First-principles data

Within EV93, tetragonal MgPb2Se4Zn (P-42m) is found to have a hole mass (harmonic mean over directions) of 0.553 m_e. Within DFT-PBEsol, cubic AgCaCuY (F-43m) (same cell size and shape as CaYAuAg) is found to have an electron-phonon coupling constant λ of 0.469 and an electrons' mean free path at 300 K of 5.592 nm. Fe2CoPb (F-43m) was studied in DFT-PBEsol, where its elastic constant C12 equals 147.3 GPa, its elastic constant C44 equals 79.71 GPa, its largest spin moment on one atom equals 2.761 μB, its Poisson's ratio (Hill average) equals 0.365, its longitudinal speed of sound in a polycrystal equals 4.414 km/s and its transverse speed of sound in a polycrystal equals 2.032 km/s. Within DFT-PBEsol, orthorhombic Hf3Zr (Cmmm) (remark: without LO-TO splitting) is found to have a highest zone-center phonon of 152 cm⁻¹. Within DFT-r2SCAN, trigonal Al2BaO9Sr2Zr (P-3m1) (+1% biaxial strain in (0001), no Poisson relaxation) is found to have a density of states within about 0.4 eV of the Fermi level of 0.622 states/eV per atom, an energy relative to the unstrained cell of 2.895 meV/atom and a mean in-plane stress, positive in tension of 3.649 GPa. tetragonal KLiO (I4/mmm) was studied in r2SCAN+rVV10 (remark: doubtful), where its hole mass (harmonic mean over directions) equals 3.841 m_e. Within SCAN, delta-Al3Ni2 is found to have a density of states within about 0.2 eV of the Fermi level of 0.248 states/eV per atom. Within rev-vdW-DF2, rhombohedral Cs3LiRb2Sb2 (R-3m) is found to have a formation energy of -0.49 eV per atom. Within DFT (LDA), hexagonal GaPd2Sc (P63/mmc) is found to have a volume of 16.2 Å³ per atom. In experiments on GaPd2Sc (Fm-3m), the volume is 15.97 Å³/atom (diffraction). tetragonal CdLaScZn (I-4m2) (same cell size and shape as MgLaScCd) was studied in DFT-HSE06 (remark: without LO-TO splitting), where its highest zone-center phonon equals 134 cm⁻¹. Within DFT-HSE06, cubic AgBaBiSr (F-43m) (same cell size and shape as SrCaAgBi) (remark: doubtful: the gap is so narrow that the bands may be crossed or inverted) is found to have a theoretical smallest direct gap of 0.720 eV. Within rVV10, tetragonal Hf3Te2 (I4/mmm) (+4.5% strain along [100], no Poisson relaxation) is found to have a density of states within about 0.2 eV of the Fermi level of 0.597 states/eV per atom, an energy relative to the unstrained cell of 20.24 meV/atom and a uniaxial stress, positive in tension of 5.480 GPa. Within HISS+SOC, MgHg4Se5 (I-4) is found to have an electron effective mass of 0.07 electron masses. Within SG4, rhombohedral BrCsF6 (R-3m) ((11-20)-plane biaxial strain: +2.25%) is found to have an energy relative to the unstrained cell of -0.240 meV/atom and a mean in-plane stress, positive in tension of 0.282 GPa. Within DFT-PBEsol, tetragonal Al2AsBP2 (I-4m2) (remark: without LO-TO splitting) is found to have a highest zone-center phonon of 630 cm⁻¹. Within DFT-HSE06, tetragonal AlAu2Zn (P4/mmm) (remark: without LO-TO splitting) is found to have a highest zone-center phonon of 240 cm⁻¹. Within DFT (LDA), trigonal Ba2O3Sr (P-3m1) is found to have an elastic Debye temperature of 344.8 K. tetragonal Br4I2K2LiSc (I4/m) was studied in DFT-r2SCAN, where its static dielectric constant equals 12.3. Pb2HfTiSe6 (P-1) was studied in PET-MAD-S 1.6 (machine-learned potential), where its bulk modulus equals 23 GPa. Within DFT-PBEsol, hexagonal AlOZr2 (P63/mmc) is found to have a bulk modulus of 149 GPa. Within PET-OMat-S (machine-learned potential), tetragonal AsNY2 (P4/mmm) (remark: doubtful: the cell and its end members may not have kept one structure) is found to have an energy of mixing from YN and YAs in the Fm-3m structure of 449.4 meV/atom. Within sX-LDA, ZnS (P63mc) is found to have a theoretical smallest direct gap of 3.100 eV. In experiments on ZnS (β, F-43m), the band gap is 3.66 eV. Within rigid-ion Morse (force field), anticotunnite Li2O ((001)-plane biaxial strain: +1.2%) is found to have a volume of 7.9 Å³ per atom. Measurements on unstrained Li2O (Fm-3m) find a volume of 8.22 Å³/atom (diffraction). Within PET-MAD-S 1.6 (machine-learned potential), tetragonal Cd2ZnZr2 (I4/mmm) is found to have a lowest optical phonon at the zone centre (negative if imaginary) of 73.29 cm⁻¹. Within DFT-r2SCAN, Nb5Mo (Cmmm) (-2.4% uniaxial strain along [010]) is found to have a volume of 17.5 Å³ per atom. hexagonal Al3CdGe2La3 (P-62m) was studied in DFT-PBEsol, where its elastic constant C33 equals 127.9 GPa, its elastic constant C44 equals 59.33 GPa, its Poisson's ratio (Hill average) equals 0.304, its longitudinal speed of sound in a polycrystal equals 4.359 km/s, its transverse speed of sound in a polycrystal equals 2.312 km/s and its elastic Debye temperature equals 270.4 K. Within SCAN, rhombohedral Cu2GaSr (R-3m) is found to have a formation energy of -0.32 eV per atom. Within DFT (LDA), orthorhombic AlNi (Amm2) is found to have a density of states within about 0.2 eV of the Fermi level of 0.614 states/eV per atom. tetragonal Hf8Pd (I4/mmm) was studied in MACE-MPA-0 (machine-learned potential), where its volume equals 21.4 Å³ per atom. cubic Al4CdMgO8 (F-43m) was studied in PET-MAD-S 1.6 (machine-learned potential), where its lowest optical phonon at the zone centre (negative if imaginary) equals 164.9 cm⁻¹, its mean lattice thermal conductivity at 300 K equals 11.01 W/(m K) and its mean lattice thermal conductivity at 300 K with a single isotope of each element equals 11.18 W/(m K). Within DFT-PBEsol, orthorhombic In2PS6Sb (Pmn21) is found to have a density of 4.175 g/cm³, a mean distance to the nearest neighbour of 2.432 Å, a lattice constant a of 3.733 Å, a lattice constant b of 8.974 Å, a lattice constant c of 13.65 Å and a mean distance from the P site to its 6 nearest neighbours of 2.672 Å. tetragonal InMgRh2 (P4/mmm) was studied in DFT-HSE06, where its lowest optical phonon at the zone centre (negative if imaginary) equals 138.3 cm⁻¹.